r2SCAN meta-GGA run on CdSe2Sn, nanosheet, in the unit cell of SnHgSe2 (remark: doubtful) finished: ionization energy = 5.73 eV
DFT-LDA run on ordered WS0.5Se1.5 (space group P3m1) (remark: doubtful: it includes the strain energy of another functional's geometry) finished: formation energy = -0.71 eV/atom
DFT (PBE) run on RuNiSi (space group F-43m) finished: volume = 14.0 Å³/atom
HSE06@PBE run on W4Se7Te (space group Pm), +1.6% biaxial strain in the (001) plane, other dimensions held finished: theoretical smallest direct gap = 1.482 eV
DFT (PBEsol) run on GeSiTa (space group I4mm), uniaxial [110] strain of -1% finished: volume = 15.0 Å³/atom
r2SCAN meta-GGA run on ordered AlP0.75Sb0.25 (space group Amm2) finished: density = 2.971 g/cm³, mean distance to the nearest neighbour = 2.408 Å, lattice constant a = 3.991 Å, lattice constant b = 7.997 Å, lattice constant c = 11.30 Å, mean distance from the Al site to its 4 nearest neighbours = 2.449 Å
MACE-MPA-0 (machine-learned potential) run on C2MoTa (space group P-3m1) finished: formation energy = -0.19 eV/atom
DFT (PBE) run on monoclinic tungsten trioxide (space group P21/c) finished: volume = 13.7 Å³/atom; vs observed: volume = 13.22 Å³/atom (diffraction)
GFN1-xTB (tight binding) run on NbMoS3Se (space group P3m1) (remark: doubtful: it relaxed to a cell whose proportions differ from the given one's by over 8%) finished: volume = 17.4 Å³/atom
vdW-DF run on Pt3Se8Zr (space group P2/m), (001) biaxial strain, ε = +1.6% (remark: doubtful: it relaxed to a cell whose proportions differ from the given one's by over 8%) finished: energy relative to the unstrained cell = 4.763 meV/atom, mean in-plane stress, positive in tension = 1.776 GPa
DFT-LDA run on In2N5Sc2Y (space group Imm2), (001) biaxial strain, ε_∥ = +2%, ε_⊥ = 0 finished: mean electron effective mass = 0.27 m_e
HSE03 run on Ge2SbScTe5 (space group P3m1) finished: theoretical smallest direct gap = 0.589 eV
DFT (PBEsol) run on TaNbO5 (space group P2/m), +1.5% biaxial strain in the (001) plane finished: lattice constant a = 6.898 Å, lattice constant b = 3.913 Å, lattice constant c = 7.632 Å, density = 6.000 g/cm³, mean distance to the nearest neighbour = 1.934 Å, shortest distance from O to its first shell of neighbours = 1.881 Å
DFT (PBE) run on B8 FeO (space group P63/mmc), +1.5% uniaxial strain along [11-20] finished: volume = 9.7 Å³/atom; vs observed: unstrained FeO (R-3m): volume = 10.07 Å³/atom (8 K, diffraction)
MACE-MPA-0 (machine-learned potential) run on Sc4Al3N7 (space group R3m) finished: lowest optical phonon at the zone centre (negative if imaginary) = 92.88 cm⁻¹
DFT (PBE) run on As6GaIn5 (space group Cm) finished: volume = 28.6 Å³/atom
SevenNet-l3i5 (machine-learned potential) run on cubic cadmium selenide (space group F-43m) finished: bulk modulus = 45 GPa; vs observed: CdSe (P63mc): bulk modulus = 53.2 GPa (ultrasonics)
LAK run on alpha-lithium oxide, (111) biaxial strain, ε = +1% (remark: doubtful) finished: lowest optical phonon at the zone centre (negative if imaginary) = 389.4 cm⁻¹
DFT (PBEsol) run on AgCuO (space group Cmcm) finished: lattice constant a = 4.629 Å, lattice constant b = 5.866 Å, lattice constant c = 5.852 Å, density = 7.833 g/cm³, mean distance to the nearest neighbour = 2.008 Å, shortest distance from O to its first shell of neighbours = 1.824 Å
PET-OMat-S+D3(BJ) (machine-learned potential) run on ScGaO3 (space group C2/m), -2% uniaxial strain along [100] finished: volume = 11.8 Å³/atom
vdW-DF-cx run on MoRu (space group P-6m2) finished: density of states within about 0.2 eV of the Fermi level = 0.898 states/eV per atom, mean Fermi velocity = 5.100 10⁵ m/s
DFT (PBE) run on NiPb3Pr5 (space group P63/mcm) (remark: 4f levels left out) finished: theoretical gap between filled and empty bands at the mesh's k-points, which can be wider than the band gap (0 if under 0.1 eV) = 0.00 eV
DFT (PBE) run on face-centered cubic ruthenium finished: bulk modulus = 311 GPa; vs observed: Ru (P63/mmc): bulk modulus = 320.8 GPa (300 K)
DFT (PBEsol) run on CrHf2N6Ti3 (space group P-6) finished: density of states within about 0.4 eV of the Fermi level = 0.515 states/eV per atom